When PtOsRe$_{8}$ in P-3m1 is calculated with time-dependent r2SCAN, the position of the main maximum of −Im(1/ε) in TD-DFT is 29.2 eV.

We ran r2SCAN+rVV10 on HfP2S6 in R3 and found that its compression modulus is 22 GPa.

When Be5Te3Se2 in I-4m2 is calculated with r2SCAN, the net magnetization is 0.00 μ_B/atom.

When cristobalite-type boron arsenate is calculated with r2SCAN, the theoretical density is 3.63 g/cm3, the energy relative to competing phases is -60 meV atom⁻¹ and the atomization energy per atom is 5.23 eV per atom. As measured, it has a density of 3.64 g/cm³ (tetragonal, 298 K).

When tantalum oxide nitride in Pmn2$_{1}$ is calculated with r2SCAN, the theoretical density is 9.90 g/cm3, the energy relative to competing phases is 129 meV atom⁻¹ and the atomization energy per atom is 7.25 eV per atom.

When Sr$_{2}$Cs$_{2}$SbAsO$_{6}$ in P3 is calculated with r2SCAN, the net magnetization is 0.00 μ_B/atom.

We ran r2SCAN on Ag6Ge4Si4BP13 in I-4 and found that its formation energy is -0.11 eV per atom.

When KNa2PO4 in Pna21 is calculated with r2SCAN, the compression modulus is 46 GPa.

We ran r2SCAN on CuB3S4 in No. 12 and found that its formation energy is -0.42 eV per atom.

We ran r2SCAN+rVV10 on KBa2InTe3 in R3m and found that its compression modulus is 18 GPa.

We ran rev-vdW-DF2 on Re$_{3}$H in Immm and found that its formation energy is 0.16 eV per atom.

We ran Boltzmann equation in PET-MAD, on a structure that the potential relaxed and DFT didn't on copper(I) perrhenate in P3$_{1}$21 (temperature: 300) and found that its mean relative phonon linewidth at 300 K (BTE, machine-learning potential) is 40.81 %.

We ran derived from AMSET without the carriers' screening of phonons (r2SCAN's bands fitted to HSE06's, with spin-orbit coupling), and from the phonons' Boltzmann equation (r2SCAN+rVV10) on Sn$_{3}$PbSe$_{4}$ in P2$_{1}$/m and found that its dimensionless figure of merit at 900 K, optimised over electron concentration, with the phonon thermal conductivity scaled from 300 K is 1.69.

When iron diselenide in Pa-3 (temperature: 300) is calculated with r2SCAN, the lattice thermal conductivity along the most conductive direction at 300 K (BTE, r2SCAN) is 19.60 W/m·K, the mean κ$_{lat}$ at 300 K with no phonon–isotope scattering (r2SCAN phonon BTE) is 23.61 W/m·K, the four-phonon scattering rate of heat-carrying phonons normalized to their total rate at 300 K (Boltzmann equation, r2SCAN functional) is 4.0 %, the cutoff MFP giving half of the total lattice thermal conductivity at 300 K by the BTE with the r2SCAN meta-GGA is 36.2 nm, the lattice thermal conductivity κ$_{a}$ at 300 K from r2SCAN BTE calculations is 19.60 W/m·K and the phonon thermal conductivity along b at 300 K from r²SCAN Boltzmann transport calculations is 19.60 W/m·K. Measurements on FeSe2 (Pnnm) find a thermal conductivity of 7.96 W/(m K) (polycrystal, 99.7% dense, 300 K, less the electrons' part, laser flash).

We ran r2SCAN with independent particles and HSE06's gap on schafarzikite-type zinc antimonite and found that its V-number is 19.1, its spread of the absorption onset energy E$_{onset}$ between polarisations is 0.10 eV, its high-frequency dielectric constant ε$_{∞}$ in the independent-particle approximation is 4.32, its theoretical maximum solar cell efficiency for a film 500 nm thick is 0.2 % and its absorption coefficient at 589 nm is 0.00 per μm.

We ran r2SCAN+U on Mo$_{7}$Nd$_{7}$O$_{30}$ in R-3 (remark: 4f moments left out; the magnetic order is undecided) and found that its highest magnetic moment on any atom is 1.67 μB, its saturation magnetic polarisation J$_{s}$ is 0.06 T and its lowest energy among non-FM spin configurations, referenced to FM is 0.0 meV per magnetic atom.